compound; space group; case; method; remark; result; experiment
NaMgNdHg; F-43m; -2% uniaxial deformation along [001]; r2SCAN; not the ground state; net magnetic moment 1.1 μB per atom; -
Nb6PtAu; Pm-3; under biaxial strain of -0.8% in the (001) plane; rSCAN; -; density of states within about 0.2 eV of the Fermi level 1.151 states/eV per atom; -
In2Ga2PSb3; R3m; -; PET-OMAD-S (machine-learned potential); -; "shear modulus (Hill average) 20.97 GPa; Young's modulus (Hill average) 54.80 GPa; elastic constant C11 74.04 GPa; elastic constant C12 30.74 GPa; elastic constant C13 30.22 GPa; elastic constant C33 97.10 GPa"; -
WMoS2Se2; Pm; -; vdW-DF-cx; -; hole mass (harmonic mean over directions) 0.776 m_e; -
Bi3SbSe3Te3; R3m; under +4.5% shear between [11-20] and [1-100]; HSE03; -; calculated smallest direct gap 0.286 eV; -
In2AlSb3; P3m1; -; PBE+D3(BJ); -; lowest optical phonon at the zone centre (negative if imaginary) 25.08 cm⁻¹; -
ZrAu2; I4/mmm; -; PBE; -; "density of states within about 0.2 eV of the Fermi level 0.587 states/eV per atom; mean Fermi velocity 2.383 10⁵ m/s"; -
Cd7S3Se2Te2; Imm2; under biaxial strain of -1% in the (010) plane; Stillinger-Weber (force field); -; volume 28 Å³ per atom; -
CoAl2; P-3m1; -; PBEsol; -; formation energy -0.2 eV per atom; -
GaAl3O6; R3; under biaxial strain of -1.5% in the (0001) plane; MACE-MPA-0 (machine-learned potential); -; lowest optical phonon at the zone centre (negative if imaginary) 215.7 cm⁻¹; -
CuAl2-type CrSb2; -; NSP calculation; LDA; doubtful: it includes the strain energy of another functional's geometry; energy relative to the ferromagnetic start 93.01 meV per Cr atom; -
InBP2; P-4m2; under biaxial strain of +1% in the (001) plane; PBE; -; lowest optical phonon at the zone centre (negative if imaginary) 117.3 cm⁻¹; -
B1-MoN; Fm-3m; -; optB88-vdW; -; volume 10 Å³ per atom; MoN (P63mc): volume = 10.01 Å³/atom (diffraction)
Mn2PdAu; Fm-3m; -; rVV10; not the ground state; volume 16 Å³ per atom; -
Ba2LaRuO6; R-3; -; PW91; not the ground state; volume 16 Å³ per atom; Ba2LaRuO6 (P-1): volume = 15.59 Å³/atom (diffraction)
IrO2; P4_2/mnm; -1% uniaxial deformation along [110]; r2SCAN+SOC; -; "density of states within about 0.2 eV of the Fermi level 0.449 states/eV per atom; energy relative to the unstrained cell 1.576 meV/atom; uniaxial stress, positive in tension -4.764 GPa"; -
BaSrHgAs2; P3m1; -; PET-OMAD-S (machine-learned potential); -; volume 30 Å³ per atom; -
Na2SnAs2; Ibam; -; PBEsol; -; mean electron effective mass 0.53 electron masses; -
WC-type VN; P-6m2; under an applied pressure of 9 GPa; r2SCAN; -; calculated band gap 0.0 eV; VN (NaCl type, Fm-3m) at ambient pressure: band gap = 0 eV (a metal, no gap)
CsNi2F5; Imma; -; PBE+U; -; largest spin moment on one atom 1.840 μB; -
Cd3PbS3Se; P3m1; -; r2SCAN; -; hole mass (harmonic mean over directions) 0.467 m_e; -
Mn2Fe2Ni; Fmm2; -; PBE; -; formation energy 0.1 eV per atom; -
CdHgBeTe3; P3m1; -; PBE; doubtful; calculated band gap 0.4 eV; -
rock-salt ScN; Fm-3m; +2.4% biaxial strain in the (001) plane; revPBE; without LO-TO splitting; highest zone-center phonon frequency 317 cm⁻¹; ScN (Fm-3m): highest zone-centre phonon = 340.7 cm⁻¹ (film, spectroscopic ellipsometry)